Formula & Symmetry & System & Functional & Remark & Result & experiment \\
\hline
L12 Pt3Sn & - & lutetium substituting for tin, site fraction 1/8 & r2SCAN & - & near-Fermi-level density of states (DOS, window half-width ≈ 0.4 eV) 0.357 states/eV per atom & - \\
D019 Fe3Ga & - & - & r2SCAN+rVV10 & - & near-Fermi-level density of states (DOS, window half-width ≈ 0.4 eV) 0.595 states/eV per atom; degree of spin polarisation around E_F -43.28 %; maximum site-projected spin moment 2.605 Bohr magnetons & Fe3Ga (Fm-3m): ordered moment = 2.5 μB (for Fe) \\
orthorhombic ZrPd7As2 & Fmmm, #69 & gold substituting for palladium (12-fold site), site fraction 1/21 & r2SCAN & - & near-Fermi-level density of states (DOS, window half-width ≈ 0.4 eV) 0.436 states/eV per atom & - \\
trigonal Sr6PdZn & P-31c, #163 & cobalt substituting for palladium, site fraction 1/4 & PBEsol & - & near-Fermi-level density of states (DOS, window half-width ≈ 0.4 eV) 0.933 states/eV per atom & - \\
P-Ti3AlC & - & - & r2SCAN+rVV10+SOC & - & near-Fermi-level density of states (DOS, window half-width ≈ 0.4 eV) 0.630 states/eV per atom & - \\
trigonal HfZrSe3Te & P-3m1, #164 & neutral hafnium vacancy, 36-atom supercell & HSE06+D3(BJ) & - & near-Fermi-level density of states (DOS, window half-width ≈ 0.4 eV) 0.262 states/eV per atom & - \\
tetragonal Sr4YSe5 & I4/m, #87 & hafnium substituting for strontium, site fraction 1/16 & r2SCAN+SOC & - & near-Fermi-level density of states (DOS, window half-width ≈ 0.4 eV) 0.251 states/eV per atom & - \\
tetragonal TaNbSn4 & I4/mcm, #140 & neutral niobium-on-tin antisite defect, 24-atom supercell & PBEsol & - & near-Fermi-level density of states (DOS, window half-width ≈ 0.4 eV) 0.620 states/eV per atom & - \\
orthorhombic Mg5Pd2Cu & Pbam, #55 & aluminum substituting for magnesium (13-fold site), site fraction 1/20 & r2SCAN & - & near-Fermi-level density of states (DOS, window half-width ≈ 0.4 eV) 0.319 states/eV per atom & - \\
hexagonal Pd6InSb & P-6m2, #187 & zinc substituting for indium, site fraction 1/6 & HSE06 & - & near-Fermi-level density of states (DOS, window half-width ≈ 0.4 eV) 0.299 states/eV per atom & - \\
tetragonal AuCu2GeTe4 & I-42m, #121 & - & SG4 & - & near-Fermi-level density of states (DOS, window half-width ≈ 0.4 eV) 0.429 states/eV per atom & - \\
tetragonal BaTiPt & P4/nmm, #129 & nickel substituting for platinum, site fraction 1/8 & MS0 & - & near-Fermi-level density of states (DOS, window half-width ≈ 0.4 eV) 1.071 states/eV per atom & - \\
TiV2Sb & P42/mmc & - & PBEsol & - & near-Fermi-level density of states (DOS, window half-width ≈ 0.4 eV) 1.181 states/eV per atom & - \\
tetragonal MoRu2Ni2 & I4mm, #107 & lead substituting for molybdenum, site fraction 1/5 & HSE06 & - & near-Fermi-level density of states (DOS, window half-width ≈ 0.4 eV) 0.824 states/eV per atom & - \\
cubic WN & Pm-3m, #221 & - & r2SCAN+rVV10+SOC & - & near-Fermi-level density of states (DOS, window half-width ≈ 0.4 eV) 0.270 states/eV per atom & - \\
Ti2Co5Ag3 & P3m1 & Cd substituting for Ag (site 1 of 3), 11.1% Cd & PBEsol & - & near-Fermi-level density of states (DOS, window half-width ≈ 0.4 eV) 1.039 states/eV per atom; degree of spin polarisation around E_F -45.16 %; cell spin magnetic moment 24.29 Bohr magnetons; maximum site-projected spin moment 1.677 Bohr magnetons & - \\
monoclinic NbTe2 & C2/m, #12 & sodium substituting for niobium (site 2 of 2), site fraction 1/9 & optB88-vdW & - & near-Fermi-level density of states (DOS, window half-width ≈ 0.4 eV) 0.512 states/eV per atom & - \\
triclinic BaMg11Zn & P-1, #2 & neutral magnesium vacancy (next to 2 Ba, 9 Mg and 1 Zn), 26-atom supercell & vdW-DF-cx & - & near-Fermi-level density of states (DOS, window half-width ≈ 0.4 eV) 0.497 states/eV per atom & - \\
orthorhombic Cr5MnRh6 & Cmmm, #65 & - & PBEsol & not the ground state; doubtful & near-Fermi-level density of states (DOS, window half-width ≈ 0.4 eV) 1.050 states/eV per atom; degree of spin polarisation around E_F 17.20 %; shear modulus (VRH average) 141.1 GPa; E_VRH 344.9 GPa; maximum site-projected spin moment 2.563 Bohr magnetons; Poisson's ratio (Hill) 0.223 & - \\
rhombohedral Ge6SiC & R3m, #160 & - & r2SCAN & - & near-Fermi-level density of states (DOS, window half-width ≈ 0.4 eV) 0.072 states/eV per atom & - \\
cubic Y3SnC & Pm-3m, #221 & indium substituting for tin, site fraction 1/8 & optPBE-vdW & - & near-Fermi-level density of states (DOS, window half-width ≈ 0.4 eV) 0.424 states/eV per atom & - \\
monoclinic SiC & Cm, #8 & boron substituting for carbon (site 3 of 7), 14.3% B substitution & r2SCAN-L & - & near-Fermi-level density of states (DOS, window half-width ≈ 0.4 eV) 0.134 states/eV per atom & - \\
MoN & P63/mmc & La substituting for Mo (site 1 of 2), 1 in 16 & PBEsol & - & near-Fermi-level density of states (DOS, window half-width ≈ 0.4 eV) 0.413 states/eV per atom & - \\
CsCl-type NiAl & - & - & HSE06 & - & near-Fermi-level density of states (DOS, window half-width ≈ 0.4 eV) 0.320 states/eV per atom & - \\